{"compound": "Sn2OF2", "space_group": "C2/m, no. 12", "method": "DFT-LDA", "mean electron mass [m_e]": 0.77}
{"compound": "wurtzite BeO", "space_group": "P6_3mc, no. 186", "system": "+3% uniaxial strain along [0001]", "method": "SevenNet-l3i5 (machine-learned potential)", "volume [Å³/atom]": 7, "measured": "unstrained BeO (P63mc): volume = 6.90 Å³/atom (diffraction)"}
{"compound": "cubic PbVO3", "system": "spins alternating (111) planes", "method": "DFT (PBE)", "net moment [μB/atom]": 0.0}
{"compound": "AgAl3", "space_group": "C2/m, no. 12", "system": "-1.6% biaxial strain in the (001) plane", "method": "DFT (PBEsol)", "lattice constant a [Å]": 18.22, "lattice constant b [Å]": 2.875, "lattice constant c [Å]": 4.917, "density [g/cm³]": 4.894, "mean distance to the nearest neighbour [Å]": 2.760, "shortest distance from Al to its first shell of neighbours [Å]": 2.754}
{"compound": "O3-NaCoO2", "space_group": "R-3m, no. 166", "system": "+1% uniaxial strain along [1-100]", "method": "WC", "remark": "doubtful", "mean electron mass [m_e]": 1.09}
{"compound": "TiTaRuCo", "space_group": "P4mm, no. 99", "method": "LDA (VWN)", "net moment [μB/atom]": 0.2}
{"compound": "Ga2S2Se", "space_group": "P-3m1, no. 164", "system": "at 2 GPa", "method": "r2SCAN meta-GGA", "density of states within about 0.2 eV of the Fermi level [states/eV per atom]": 0.323}
{"compound": "K2TaBiO6", "space_group": "P4/mmm, no. 123", "method": "DFT (PBE)", "energy of formation [eV/atom]": -1.8}
{"compound": "NdV4Mn3O12", "space_group": "C2/m, no. 12", "method": "PBE+U", "volume [Å³/atom]": 11}
{"compound": "BaPbTi2O6", "space_group": "P4/mmm, no. 123", "method": "AM05", "energy of formation [eV/atom]": -2.8}
{"compound": "Zr5Nb2N7", "space_group": "C2/m", "method": "PET-OMAD-S (machine-learned potential)", "bulk modulus [GPa]": 252}
{"compound": "Ti3Al", "space_group": "P6_3/mmc, no. 194", "system": "+0.5% uniaxial strain along [0001]", "method": "DFT (PBEsol)", "calculated band gap [eV]": 0.0, "measured": "unstrained Ti3Al (P63/mmc): band gap = 0 eV (metallic, no gap)"}
{"compound": "Ti4V3N7", "space_group": "C2/m, no. 12", "method": "DFT (PBEsol)", "energy of formation [eV/atom]": -1.7}
{"compound": "WMoO6", "space_group": "P4cc, no. 103", "system": "+0.5% biaxial strain in the (001) plane", "method": "DFT-LDA", "remark": "doubtful", "hole mass (harmonic mean over directions) [m_e]": 1.817}
{"compound": "Co2NiSi6", "space_group": "P-3m1, no. 164", "method": "PW91", "density of states within about 0.2 eV of the Fermi level [states/eV per atom]": 0.228}
{"compound": "MgSnS2", "space_group": "P4mm, no. 99", "method": "rev-vdW-DF2", "volume [Å³/atom]": 24}
{"compound": "Hf4TiC2N3", "space_group": "R3m", "system": "-0.75% uniaxial strain along [0001]", "method": "r2SCAN meta-GGA", "volume [Å³/atom]": 12}
{"compound": "marcasite-type RuAs2", "space_group": "Pnnm, no. 58", "system": "+1.6% biaxial strain in the (001) plane", "method": "GW (G0W0@PBE)", "calculated band gap [eV]": 0.7, "measured": "unstrained RuAs2 (Pnnm): optical gap = 0.8 eV (powder, 295 K, approximate, diffuse reflectance)"}
{"compound": "HfZrS3Se", "space_group": "P3m1, no. 156", "system": "+3.6% biaxial strain in the (0001) plane", "method": "GW (G0W0@PBE)", "calculated smallest direct gap [eV]": 2.089}
{"compound": "AlBNP", "space_group": "P3m1, no. 156", "system": "on the lattice of AlBNAs", "method": "DFT (PBEsol)", "elastic constant C33 [GPa]": 305.9, "elastic constant C44 [GPa]": 77.49, "Poisson's ratio (Hill average)": 0.164, "longitudinal speed of sound in a polycrystal [km/s]": 9.749, "transverse speed of sound in a polycrystal [km/s]": 6.181, "elastic Debye temperature [K]": 875.5}
{"compound": "Bi3SbTe6", "space_group": "R3m, no. 160", "system": "-1% biaxial strain in the (001) plane", "method": "PBE+D3(BJ)", "volume [Å³/atom]": 33}
{"compound": "MnTe", "space_group": "P6_3/mmc, no. 194", "system": "+0.75% shear strain between [0001] and [1-100]", "method": "DFT (PBEsol)", "mean Fermi velocity [10⁵ m/s]": 3.313, "largest spin moment on one atom [μB]": 3.744, "energy relative to the unstrained cell [meV/atom]": 0.112, "shear stress [GPa]": 0.239, "measured": "unstrained MnTe (NiAs type, P63/mmc): ordered moment = 5 μB (for Mn)"}
{"compound": "Pb2TiSnO6", "space_group": "Amm2", "system": "+2.4% shear strain between [010] and [001]", "method": "TPSS", "remark": "doubtful: the cells may differ in a second way, such as a distortion that only some of them made, so their differences needn't come from the stated change", "mean electron mass [m_e]": 0.36}
{"compound": "pyrite-type PdSe2", "system": "-1.5% biaxial strain in the (110) plane", "method": "DFT-LDA", "calculated band gap [eV]": 0.0, "measured": "unstrained PdSe2 (distorted pyrite-type orthorhombic, Pbca): band gap = 0.4 eV"}